Computed values

## Zn₄MnO₅ (R3m)
r²SCAN+U results
theoretical bandgap: 0.57 eV

## AlSi₃N₅ (Pm), spin-restricted
r²SCAN results
theoretical bandgap: 2.05 eV

## BaHgGe₂O₆ (P2₁/c)
r²SCAN results
theoretical bandgap: 2.75 eV

## BaIrO₄ (P1̄)
HSE06 results
theoretical bandgap: 1.79 eV

## NiZrSe5 (P21/m)
r²SCAN+rVV10 results
theoretical bandgap: 0.11 eV

## Ca₂Fe₂TaN₅ (C2)
HSE06 results
theoretical bandgap: 2.30 eV

## Ni₈MnAlO₈(BO₃)₂ (Pm)
HSE06 results
theoretical bandgap: 0.35 eV

## SrNi₂As₂ (I4/mmm)
HSE06 results
theoretical bandgap: 0.00 eV
expt.: band gap 0 eV (a metal, no gap)

## Sc(AsF6)F2 (C2/c)
r²SCAN+rVV10 results
theoretical bandgap: 6.13 eV

## In₆Mo₇N₁₄ (P6₃/m)
r²SCAN results
theoretical bandgap: 0.00 eV

## Ni3Te4 (C2/m)
r²SCAN+rVV10 results
theoretical bandgap: 0.00 eV

## AlGe₅Bi₂ (Pm)
r²SCAN+rVV10 results
theoretical bandgap: 0.00 eV

## monoclinic N₂O₄
HSE06 results
theoretical bandgap: 4.20 eV

## BaCu2Si2O7 (Pnma)
HSE06 results
theoretical bandgap: 4.23 eV

## Cu₂TiO₃ (C2/m)
r²SCANh results
theoretical bandgap: 1.61 eV

## Ba₂NiAs₂ (C2/m)
r²SCAN results
theoretical bandgap: 0.00 eV

## Y2MgSnO6 (P21/c)
an optimally tuned hybrid with spin-orbit coupling results
theoretical bandgap: 6.81 eV

## Bi₂O₃ (Cmcm)
r²SCAN results
theoretical bandgap: 1.15 eV
expt.: Bi2O3 (phase not stated): band gap 2.8 eV (300 K, direct)

## K₈MnGa₄Al₃O₁₆(OH)₄ (P1)
HSE06 results
theoretical bandgap: 1.61 eV

## Zr3Pt4Sb4 (P-43m)
HSE06 with spin-orbit coupling results
theoretical bandgap: 1.46 eV

## Ti₃Fe₃BeSi₂ (P6̄2m)
r²SCAN results
theoretical bandgap: 0.00 eV

## Li5RuO4 (C2/m)
r²SCAN results
theoretical bandgap: 1.67 eV

## WS₂ (P6̄m2)
DD-r²SCANH with spin-orbit coupling results
theoretical bandgap: 1.88 eV
expt.: WS2 (P-6m2): optical gap 2.0 eV (film, 1 layer, photoluminescence)

## Mg₂WSe₄ (P2)
r²SCAN+rVV10 results
theoretical bandgap: 1.33 eV